Calculated properties

crystal & symmetry & system & theory & result & expt. \\
\hline
Al$_{2}$B$_{3}$N$_{5}$ & Cm & - & DFT-PBE & lattice parameter a 5.780 angstrom; lattice parameter b 2.671 angstrom; unit-cell parameter c 11.61 angstrom; density 2.900 g/cc; mean nearest-neighbour (NN) spacing 1.563 angstrom; conventional-cell β 91.83 deg & - \\
BaSrRu2O6 & Imm2 & -0.5% biaxial strain in the (001) plane & DFT-PBE & lattice parameter a 5.634 angstrom; lattice parameter b 7.957 angstrom; unit-cell parameter c 5.728 angstrom; density 6.765 g/cc; mean nearest-neighbour (NN) spacing 2.128 angstrom; shortest Ba–neighbor distance in the first coordination shell 2.652 angstrom & - \\
AuGa3 & Pm-3n & - & DFT-r2SCAN & lattice parameter a 5.207 angstrom; density 9.552 g/cc; mean nearest-neighbour (NN) spacing 2.680 angstrom; shortest Au–neighbor distance in the first coordination shell 2.911 angstrom; d$_{max}$ from Au to its first coordination shell 2.911 angstrom & - \\
Sc$_{2}$Ag$_{5}$Al & R$\bar{3}$m & - & DFT-PBE & lattice parameter a 4.701 angstrom; unit-cell parameter c 23.05 angstrom; density 7.408 g/cc; mean nearest-neighbour (NN) spacing 2.835 angstrom; shortest Sc–neighbor distance in the first coordination shell 2.840 angstrom; d$_{max}$ from Sc to its first coordination shell 3.347 angstrom & - \\
In$_{4}$TeSe$_{2}$S & P3m1 & - & PBE+D3(BJ) & lattice parameter a 4.070 angstrom; unit-cell parameter c 16.78 angstrom; density 5.360 g/cc; mean nearest-neighbour (NN) spacing 2.680 angstrom & - \\
HfTi$_{2}$SnS$_{8}$ & C2/m & - & DFT-PBE & lattice parameter a 12.46 angstrom; lattice parameter b 6.992 angstrom; unit-cell parameter c 7.442 angstrom; density 4.068 g/cc; mean nearest-neighbour (NN) spacing 2.473 angstrom; conventional-cell β 125.1 deg & - \\
NbMoSe$_{2}$Te$_{2}$ & P$\bar{6}$m2 & at 1.5 GPa & PBE+D3(BJ) & lattice parameter a 3.369 angstrom; unit-cell parameter c 13.25 angstrom; density 7.678 g/cc; mean nearest-neighbour (NN) spacing 2.660 angstrom; shortest Mo–neighbor distance in the first coordination shell 2.545 angstrom; d$_{max}$ from Mo to its first coordination shell 2.545 angstrom & - \\
ordered TiSi$_{0.5}$Ge$_{0.5}$ & C2/m & +2% biaxial strain in the (001) plane & DFT-PBEsol & lattice parameter a 5.779 angstrom; lattice parameter b 7.687 angstrom; unit-cell parameter c 2.798 angstrom; density 5.350 g/cc; mean nearest-neighbour (NN) spacing 2.636 angstrom; shortest Ge–neighbor distance in the first coordination shell 2.636 angstrom & - \\
PtPdTe$_{2}$Se$_{2}$ & Pm & at 0.5 GPa & DFT-PBE & lattice parameter a 5.050 angstrom; lattice parameter b 3.951 angstrom; unit-cell parameter c 6.852 angstrom; density 8.680 g/cc; mean nearest-neighbour (NN) spacing 2.614 angstrom; shortest Se–neighbor distance in the first coordination shell 2.577 angstrom & - \\
beta-magnesium pyrophosphate & - & +1.6% biaxial strain in the (001) plane & DFT-PBEsol & lattice parameter a 6.550 angstrom; lattice parameter b 8.435 angstrom; unit-cell parameter c 4.460 angstrom; density 3.091 g/cc; mean nearest-neighbour (NN) spacing 1.633 angstrom; shortest P–neighbor distance in the first coordination shell 1.532 angstrom & unstrained Mg2P2O7 (monoclinic, P21/c): density = 3.06 g/cm³ \\
PbTiO$_{3}$ (lead titanate) & Pm$\bar{3}$m & at 5 GPa & DFT (LDA) & lattice parameter a 3.854 angstrom; density 8.789 g/cc; mean nearest-neighbour (NN) spacing 2.087 angstrom; mean bond length between the Ti site and its 6 nearest neighbours 1.927 angstrom & PbTiO3 (P4mm) at ambient pressure: density = 7.94 g/cm³; PbTiO3 (cubic perovskite, Pm-3m) at ambient pressure: a = 3.964 Å (cubic phase) \\
smithsonite (zinc carbonate) & - & - & DFT-PBEsol & lattice parameter a 4.665 angstrom; unit-cell parameter c 14.88 angstrom; density 4.454 g/cc; mean nearest-neighbour (NN) spacing 1.456 angstrom; shortest C–neighbor distance in the first coordination shell 1.293 angstrom; d$_{max}$ from C to its first coordination shell 1.293 angstrom & a = 4.653, c = 15.025 Å (calcite type (smithsonite), 299 K, X-ray diffraction), density = 4.4 g/cm³ (hexagonal, 293 K) \\
FeCoPd$_{4}$ & Pnma & - & DFT-PBE & lattice parameter a 10.84 angstrom; lattice parameter b 3.878 angstrom; unit-cell parameter c 8.109 angstrom & - \\
Fe$_{2}$GaO$_{4}$ & Imma & - & PBE+U & lattice parameter a 5.951 angstrom; lattice parameter b 6.037 angstrom; unit-cell parameter c 8.593 angstrom & - \\
MoSeS (molybdenum sulfide selenide) & C2/m & -2% biaxial strain in the (100) plane & PBE+D3(BJ) & lattice parameter a 25.68 angstrom; lattice parameter b 3.148 angstrom; unit-cell parameter c 5.440 angstrom; density 6.372 g/cc; mean nearest-neighbour (NN) spacing 2.427 angstrom; shortest Mo–neighbor distance in the first coordination shell 2.381 angstrom & - \\
LaRu$_{3}$Si$_{2}$ & P6/mmm & +3% uniaxial strain along [0001] & DFT-PBE & lattice parameter a 5.627 angstrom; unit-cell parameter c 3.718 angstrom; density 8.117 g/cc; mean nearest-neighbour (NN) spacing 2.599 angstrom; shortest Si–neighbor distance in the first coordination shell 2.469 angstrom; d$_{max}$ from Si to its first coordination shell 2.469 angstrom & unstrained LaRu3Si2 (P6/mmm): a = 5.676, c = 3.558 Å (powder XRD at room temperature) \\